Simulation summary

BS [P-3m1, no. 164] by mTASK → calculated smallest direct gap 4.145 eV
RhAgF<sub>4</sub> [Cmmm, no. 65] by HSE06+D3(BJ) → calculated smallest direct gap 2.997 eV
B20 RuSi, -1% biaxial strain in the (111) plane by DFT-HSE06 → calculated smallest direct gap 0.745 eV [experiment: unstrained RuSi (P213): band gap 0.26 eV (electrical transport)]
Y<sub>4</sub>Sr<sub>3</sub>O<sub>9</sub> [R3, no. 146] by DFT-HSE06 → calculated smallest direct gap 5.227 eV
CuAu-ordered Ga<sub>0.5</sub>Al<sub>0.5</sub>N [P-4m2, no. 115], at 2.5 GPa by r2SCAN+D3(BJ) → calculated smallest direct gap 3.522 eV
I<sub>2</sub>Br [C2, no. 5], +3% uniaxial strain along [010] by vdW-DF-C09 → calculated smallest direct gap 1.152 eV
zinc-blende GaAs [F-43m] by r2SCANh → calculated smallest direct gap 1.449 eV [experiment: band gap 1.42 eV (zincblende, 300 K, spectroscopic ellipsometry)]
In<sub>2</sub>ScYN<sub>4</sub> [C2/m, no. 12], -2.4% biaxial strain in the (001) plane by DD-PBE0 → calculated smallest direct gap 2.910 eV
ZnMg<sub>2</sub>S<sub>3</sub> [P6<sub>3</sub>/mcm, no. 193], on the lattice of Mg2ZnSe3 by DFT-HSE06 → calculated smallest direct gap 3.049 eV
ZrO<sub>2</sub> [Pnma, no. 62] by r2SCAN+D3(BJ)-ATM → calculated smallest direct gap 4.720 eV [experiment: ZrO2 (monoclinic, P21/c): smallest direct gap 5.3 eV (electron energy loss spectroscopy)]
HfSnO<sub>3</sub> [R3m, no. 160], -3% biaxial strain in the (0001) plane by DD-r2SCANH → calculated smallest direct gap 4.344 eV
InGeTe [R-3m, no. 166] by r2SCAN0+SOC → calculated smallest direct gap 0.398 eV
ordered Mg<sub>0.8</sub>Zn<sub>0.2</sub>S [R3m, no. 160], on the lattice of Mg4ZnSe5 by DFT-HSE06 → calculated smallest direct gap 3.209 eV
Ga<sub>2</sub>CuLiSe<sub>4</sub> [I-42m, no. 121], -0.5% uniaxial strain along [100] by DFT-HSE06 → calculated smallest direct gap 1.606 eV, energy relative to the unstrained cell 0.073 meV/atom, uniaxial stress, positive in tension -0.211 GPa
Ga<sub>4</sub>CdP<sub>4</sub>Se [R3m, no. 160] by M08-SO → calculated smallest direct gap 4.100 eV
ZnBeS<sub>2</sub> [P-4m2, no. 115], -1.5% biaxial strain in the (001) plane by rSCAN → calculated smallest direct gap 3.673 eV
SrGeF<sub>6</sub> [Fm-3m, no. 225], +2.4% biaxial strain in the (111) plane, other dimensions held by DFT-HSE06 → calculated smallest direct gap 8.436 eV, energy relative to the unstrained cell 6.936 meV/atom, mean in-plane stress, positive in tension 2.336 GPa
ZnLi<sub>2</sub>GeS<sub>2</sub>Se<sub>2</sub> [C2, no. 5] by DFT-HSE06 → calculated smallest direct gap 2.800 eV
Bi<sub>2</sub>Cu<sub>2</sub>O<sub>2</sub>SSe [P4mm, no. 99], -1.2% uniaxial strain along [001] by rVV10 → calculated smallest direct gap 0.403 eV [experiment: unstrained BiCuOS0.5Se0.5 (alloy, P4/nmm): band gap 0.89 eV (infrared diffuse reflectance)]
InAl4Sb5 [I-4] by TPSS → calculated smallest direct gap 1.329 eV
PbSn4SeTe4 [I4mm], +3% biaxial strain in the (100) plane, other dimensions held by DFT-r2SCAN → calculated smallest direct gap 0.473 eV
TiO<sub>2</sub> [Pna2<sub>1</sub>, no. 33], +2% uniaxial strain along [010] by DFT-r2SCAN → calculated smallest direct gap 3.754 eV [experiment: unstrained TiO2 (anatase, I41/amd): smallest direct gap 3.98 eV (experiment quoted from earlier work)]
ordered Mg<sub>0.2</sub>Zn<sub>0.8</sub>S<sub>0.2</sub>Se<sub>0.8</sub> [R3m, no. 160], at 4.5 GPa by DD-PBE0 → calculated smallest direct gap 2.921 eV
ordered In<sub>0.6</sub>Al<sub>0.4</sub>As [R3m, no. 160] by evGW0@r2SCAN → calculated smallest direct gap 1.100 eV